Simulation summary

With HSE06@PBE, we obtain for tetragonal Al2 Ba1 O6 Zr1 in P4/mmm a calculated smallest direct gap of 4.082 eV.
With PBEsol+D3, we obtain for monoclinic Ge1 O8 Si3 in C2 a hole mass (harmonic mean over directions) of 2.333 m_e.
Calculations on rhombohedral Al4 As1 In1 Sb4 in R3m with AM05 yield a formation energy of -0.13 eV per atom.
Calculations on orthorhombic N4 Nb3 Ta1 in Pmm2 with DFT (PBEsol) yield a longest distance from Ta to its first shell of neighbours of 2.211 Å.
Calculations on Sc2InAlN4 in Pmmm (+0.75% biaxial strain in the (001) plane) with DFT (PBEsol) yield a mean electron effective mass of 0.27 electron masses.
Calculations on hexagonal Al1 In1 S3 in P6<sub>3</sub>/mmc (+0.5% uniaxial deformation along [11-20]) with DFT (LDA) yield a calculated band gap of 1.03 eV.
With DFT (PBEsol), we obtain for Cu2AuIn2 in P3m1 (+2% biaxial strain in the (10-10) plane) a volume of 17.8 Å³ per atom.
Calculations on cubic SrSnO<sub>3</sub> in Pm-3m with DFT (r2SCAN) yield a formation energy of -2.48 eV per atom.
Calculations on tetragonal I2 K4 Se2 Sr1 in P4/mmm with DFT (PBEsol) yield a volume of 45.3 Å³ per atom.
With PET-OMat-S (machine-learned potential), we obtain for rhombohedral Cu1 Mn2 Ni1 in R3m a formation energy of 0.05 eV per atom.
Calculations on cubic Si5 Sn3 in P-43m (-1.2% uniaxial deformation along [111]) with MACE-MPA-0 (machine-learned potential) yield an energy relative to the unstrained cell of 0.978 meV/atom and a uniaxial stress, positive in tension of -1.019 GPa.
With GLLB-SC, we obtain for monoclinic Ge4 S2 Se1 Te1 in Pm (remark: doubtful) a mean electron effective mass of 0.38 electron masses.
When Ni3 Sb1 (Pmmn) is measured, a = 4.301, b = 5.35, c = 4.526 Å (diffraction, on the paper's own axes). Calculations on orthorhombic Ni3 Sb1 in Pmmn with DFT (PBEsol) yield a lattice constant a of 4.224 Å, a lattice constant b of 5.255 Å, a lattice constant c of 4.477 Å, a density of 9.954 g/cm³ and a mean distance to the nearest neighbour of 2.551 Å.
With DFT (PBEsol), we obtain for trigonal As5 Ga4 In2 Sb1 in P3m1 (+2% uniaxial deformation along [11-20]) an energy relative to the unstrained cell of 2.547 meV/atom and a uniaxial stress, positive in tension of 1.630 GPa.
When unstrained SrRuO3 (perovskite, Pnma) is measured, the ordered moment is 1.4 μB (for Ru, neutron diffraction). Calculations on SrRuO3 in I4/mcm (+2.25% biaxial strain in the (001) plane, other dimensions held) with DFT (PBEsol) yield a density of states within about 0.2 eV of the Fermi level of 0.578 states/eV per atom, a spin polarisation near the Fermi level of -21.27 %, a largest spin moment on one atom of 1.133 μB, an energy relative to the unstrained cell of 14.05 meV/atom and a mean in-plane stress, positive in tension of 8.288 GPa.
Calculations on cubic O4 Si1 Ti1 in F-43m with DFT (PBE) (remark: doubtful) yield a lattice constant a of 7.973 Å and a mean distance from the Ti site to its 4 nearest neighbours of 1.811 Å.
With PW91, we obtain for tetragonal Ba2 O8 Ti3 Y1 in P4/mmm a volume of 13.1 Å³ per atom.
Calculations on rhombohedral Al2 Bi1 O6 V1 in R3 with DFT (r2SCAN) yield a net magnetic moment of 0.20 μB per atom.
With DFT (LDA), we obtain for Zr2Ti3N5 in C2/m (+0.75% biaxial strain in the (001) plane) a density of states within about 0.2 eV of the Fermi level of 0.391 states/eV per atom, an energy relative to the unstrained cell of 2.158 meV/atom and a mean in-plane stress, positive in tension of 4.468 GPa.
With DFT (PBEsol), we obtain for monoclinic Nb1 O4 Ta1 in P2<sub>1</sub>/c a formation energy of -2.67 eV per atom.
With PBE+U, we obtain for MnSb2FeO6 in C2/c a largest spin moment on one atom of 4.270 μB.
As measured, unstrained GeO2 (rutile, P42/mnm) has a bulk modulus of 265 GPa (single crystal, isothermal, K' assumed 4, diamond anvil cell XRD). Calculations on pyrite-type GeO<sub>2</sub> (in the unit cell of RuO<sub>2</sub>) with PET-OMat-S (machine-learned potential) yield a bulk modulus of 161 GPa.
With PBE+U, we obtain for orthorhombic Ba1 Mn1 O4 Sr1 in Pna2<sub>1</sub> a net magnetic moment of 0.43 μB per atom.
Calculations on Mg7La in P4/mmm (+2% biaxial strain in the (001) plane, other dimensions held) with DFT (PBEsol) yield a lowest optical phonon at the zone centre (negative if imaginary) of 58.16 cm⁻¹.
With LDA (VWN), we obtain for orthorhombic Hf1 Ta1 in Cmmm (in the unit cell of HfZr) a density of states within about 0.2 eV of the Fermi level of 1.823 states/eV per atom.
Calculations on monoclinic Al1 In1 N3 Y1 in C2/m with PET-OMAD-S (machine-learned potential) yield a shear modulus (Hill average) of 101.5 GPa, a Young's modulus (Hill average) of 254.4 GPa, a Poisson's ratio (Hill average) of 0.253, a longitudinal speed of sound in a polycrystal of 6.967 km/s, a transverse speed of sound in a polycrystal of 4.009 km/s and an elastic Debye temperature of 579.8 K.
Calculations on cubic O4 Si1 Sn1 in F-43m with DFT (LDA) (remark: doubtful) yield a hole mass (harmonic mean over directions) of 2.448 m_e.
With DFT (PBE), we obtain for Be12Co in I4/mmm a density of states within about 0.4 eV of the Fermi level of 0.157 states/eV per atom.
With PET-OMat-S (machine-learned potential), we obtain for tetragonal Ca2 Cr1 O6 Ti1 in P4/mmm (remark: without LO-TO splitting) a highest zone-center phonon frequency of 779 cm⁻¹.
With PBE+U, we obtain for tetragonal Cd1 Eu1 Zn10 in I4<sub>1</sub>/amd a net magnetic moment of 0.00 μB per atom.
Calculations on Sr2TiMnO6 in P4/mmm (+2% uniaxial strain along [100]) with PET-OMat-S (machine-learned potential) (remark: not the ground state) yield an energy relative to the unstrained cell of 3.191 meV/atom and a uniaxial stress, positive in tension of 4.144 GPa.
With rev-vdW-DF2, we obtain for monoclinic Mo2 S1 Te7 W2 in Cm a hole mass (harmonic mean over directions) of 3.206 m_e.